First-principles data

According to r²SCAN, the magnesium tin oxide MgSnO3 (P2_1/c, monoclinic) has a cell volume per atom of 10.9 Å³/atom. According to r²SCAN, the Y-Pd-Ga compound Y6Pd16Ga7 (Fm-3m, cubic) has a cell volume per atom of 17.3 Å³/atom. According to r2SCAN+rVV10, the Mg-Pt compound MgPt3 (I4/mmm, tetragonal) has a cell volume per atom of 15.1 Å³/atom. When MgPt3 (P4/mmm) is measured, the volume is 14.00 Å³/atom (diffraction). According to r²SCAN, the lanthanum ruthenium osmium silicide LaRuOsSi2 (P4/nmm, tetragonal) has a cell volume per atom of 17.7 Å³/atom. At the r2SCANh level, the tungsten phosphide WP2 (C2/m, monoclinic) shows a cell volume per atom of 14.6 Å³/atom. As measured, it has a volume of 14.60 Å³/atom (diffraction). According to r²SCAN, Co4Ni15Zn (P4/mmm) has a cell volume per atom of 10.7 Å³/atom. According to r2SCAN+U, TlMnF3 (Pm-3m) has a cell volume per atom of 15.3 Å³/atom. At the r²SCAN level, BaCa(O2)2 (C2/m) shows a cell volume per atom of 14.3 Å³/atom. According to r²SCAN, 2H-VS2 (P6_3/mmc, hexagonal) has a cell volume per atom of 18.6 Å³/atom. According to r²SCAN, the Ta-W-Pt compound Ta3W5Pt (P4/nmm, tetragonal) has a cell volume per atom of 16.5 Å³/atom. At the r²SCAN level, the manganese silicide MnSi2 (C2/m, monoclinic) shows a cell volume per atom of 11.8 Å³/atom. According to r2SCAN0, the calcium copper oxide Ca15CuO16 (Immm, orthorhombic) has a cell volume per atom of 13.4 Å³/atom. At the r²SCAN level, the copper vanadium selenide Cu3VSe4 (I-42m, tetragonal) shows a cell volume per atom of 20.7 Å³/atom. According to r²SCAN, the cesium copper aluminum sulfide CsCuAl2S4 (Ima2, orthorhombic) has a cell volume per atom of 28.3 Å³/atom. According to r2SCAN+rVV10, GdHg23Cd8PS31 (Cm, monoclinic) has a cell volume per atom of 25.6 Å³/atom. According to r²SCAN, Mn4AlB5 (Pmmm) has a cell volume per atom of 8.7 Å³/atom. At the r2SCAN+rVV10 level, In2GeTe (P-4m2) shows a cell volume per atom of 32.2 Å³/atom. At the r²SCAN level, the calcium scandium titanium oxide Ca3Sc2Ti3O12 (Ia-3d, cubic) shows a cell volume per atom of 12.7 Å³/atom. According to r2SCAN+rVV10, the K-Hf-Ta-Bi compound KHfTa16Bi2 (P4mm, tetragonal) has a cell volume per atom of 19.8 Å³/atom. According to r²SCAN, the lutetium iron oxide Lu2Fe3O7 (Pnnm, orthorhombic) has a cell volume per atom of 12.0 Å³/atom. At the r2SCAN+U+rVV10 level, Ca4Ni3O8(O2)2 (P-1, triclinic) shows a cell volume per atom of 11.8 Å³/atom. According to r2SCAN+rVV10, ZnBe3Te4 (R3m) has a cell volume per atom of 23.8 Å³/atom. According to PBEsol, the rhodium mercury zinc hydride Rh4Hg2Zn3H (I4/mmm, tetragonal) has a cell volume per atom of 13.7 Å³/atom. At the r²SCAN level, the praseodymium copper oxide PrCuO2 (R-3m, rhombohedral) shows a cell volume per atom of 17.6 Å³/atom. In experiments on it, the volume is 17.34 Å³/atom (diffraction).